Simulation summary

Heusler FeCo2Ge; r²SCAN; magnetization M: 1.5 μB per atom; vs expt.: saturation moment per atom = 1.42 μB (polycrystal, saturation magnetisation at 5 K)
orthorhombic Ge1 Mn1 S2 (No. 47); HSE; magnetization M: 0.0 μB per atom
L12 Fe3Ni; GGA-PBEsol; magnetization M: 1.5 μB per atom
orthorhombic Cl1 N1 V1 (No. 65); LDA; magnetization M: 0.2 μB per atom
triclinic C2 Cu1 N2 Se2 (No. 2), using the CuC2N2S2 cell parameters; LDA; magnetization M: 0.0 μB per atom
hexagonal manganese diboride (No. 191); GGA-PBE (remark: not the ground state); magnetization M: 0.6 μB per atom; vs expt.: saturation moment per atom = 0.0833 μB (AlB2 type, bulk magnetic measurements)
ilmenite-type manganese metagermanate, uniaxially strained by -3.6% along [0001]; HSE; magnetization M: 0.0 μB per atom
rhombohedral TiV2RuO6 (titanium vanadium ruthenium oxide) (No. 146), (0001) in-plane biaxial strain of +1%; GGA-PBEsol; magnetization M: 0.4 μB per atom
Ba5Ti4VO15 (Cmmm); r²SCAN; magnetization M: 0.0 μB per atom
trigonal Fe-Pd-Ni compound Fe2PdNi (No. 156); r²SCAN; magnetization M: 1.7 μB per atom
triclinic copper(II) hexafluorotitanate (No. 2), using the CuSnF6 cell parameters; r²SCAN; magnetization M: 0.1 μB per atom
hexagonal TaFe6Si6 (tantalum iron silicide) (No. 191); PW91 (remark: not the ground state); magnetization M: 0.6 μB per atom
GeVCSn (P3m1); LDA; magnetization M: 0.1 μB per atom
monoclinic FeCoNi2B4 (iron cobalt nickel boride) (No. 8); LDA; magnetization M: 0.2 μB per atom
tetragonal Co2 La2 O3 Se2 (No. 139), (101)-layered antiferromagnetic order; HSE; magnetization M: 0.0 μB per atom
cubic Pd-Fe compound PdFe (No. 221); WC (remark: not the ground state); magnetization M: 1.7 μB per atom; vs expt.: PdFe (disordered fcc, Fm-3m): saturation moment per atom = 1.5 μB (298 K, atomically disordered)
monoclinic HfZrMo2O8 (hafnium zirconium molybdenum oxide) (No. 10); PW91; magnetization M: 0.3 μB per atom
tetragonal BaTi2HfO6 (barium titanium hafnium oxide) (No. 121); GGA-PBEsol; magnetization M: 0.2 μB per atom
NbTi3O8 (C2/m), +2.4% uniaxial strain along [100]; revPBE (remark: doubtful: the run may have ended in a false, metastable or unconverged electronic or spin state); magnetization M: 0.0 μB per atom
hexagonal samarium (No. 194); GGA-PBEsol; magnetization M: 6.7 μB per atom
cubic Cs2TlMnF6 (cesium thallium manganese fluoride) (No. 225); MS2; magnetization M: 0.4 μB per atom
cubic Fe-Ir-Pt compound FeIrPt2 (No. 225), using the FeIrNi2 cell parameters; GGA-PBE; magnetization M: 0.7 μB per atom
cubic MnPtAs (manganese platinum arsenide) (No. 216); GGA-PBEsol; magnetization M: 1.3 μB per atom
tetragonal Ba2IrMnO6 (barium iridium manganese oxide) (No. 139); r²SCAN; magnetization M: 0.0 μB per atom
iron oxychloride, atomically thin sheet; GGA-PBE (remark: not the ground state); magnetization M: 1.6 μB per atom
Gd3CeO4 (Amm2), at 10 GPa; r²SCAN; magnetization M: 3.2 μB per atom
hexagonal LuFeO3 (No. 185); GGA-PBE; magnetization M: 0.8 μB per atom; vs expt.: LuFeO3 (orthoferrite, Pnma): saturation moment per atom = 0.0108 μB (in a saturating field, weak ferromagnetic moment of canted antiferromagnet)
orthorhombic Fe-Co-Pt-Ni compound FeCoPtNi (No. 47), uniaxially strained by +0.75% along [010]; GGA-PBEsol; magnetization M: 1.4 μB per atom; vs expt.: unstrained FeCoPtNi (alloy, Fm-3m): saturation moment per atom = 1.452 μB (50 K, isothermal magnetization)
K2OsBr6 (Fm-3m); HSEsol; magnetization M: 0.2 μB per atom
tetragonal Ag2 Ge1 Mn1 Te4 (No. 121); GGA-PBEsol (remark: not the ground state); magnetization M: 0.6 μB per atom
tetragonal In2MnPbTe4 (indium manganese lead telluride) (No. 121); LAK; magnetization M: 0.0 μB per atom
CdMnCl4, sheet; PBE+U; magnetization M: 0.8 μB per atom